| Formula | Symmetry | measured | Functional | Isotropic modulus of rigidity [GPa] | Polycrystalline Young's modulus E [GPa] | Isotropic transverse contraction ratio | Elastic modulus C11 [GPa] | Elastic modulus C12 [GPa] | Elastic modulus C13 [GPa] |
|---|---|---|---|---|---|---|---|---|---|
| tetragonal zircon BiVO4 | I41/amd | - | r²SCAN0 | 40.2 | 110 | 0.363 | 214 | 52.7 | 97.6 |
| chromium germanium carbide MAX phase | - | shear modulus = 80 GPa (ultrasound), Young's modulus = 245 GPa, Poisson's ratio = 0.29 (ultrasound) | vdW-DF-cx | 92.9 | 242 | 0.301 | 304 | 139 | 147 |